crystal; symmetry; case; lab value; theory; remark; result
CO2; No. 205; uniaxially strained by +1.5% along [110]; unstrained CO2 (Pa-3): volume = 14.82 Å³/atom (150 K, diffraction); PET-OMat-S+D3(BJ) (machine-learned potential); -; volume 15.4 Å³/atom
Sr6AsP2At3; C2/c; -; -; optPBE-vdW; doubtful; electron effective mass 0.19 m_e
RbF5; No. 141; in the unit cell of KF5; -; r2SCAN; doubtful; hole mass (harmonic mean over directions) 0.441 m_e
SnRu6Hf; No. 123; -; -; mBEEF; -; formation energy 0.02 eV/atom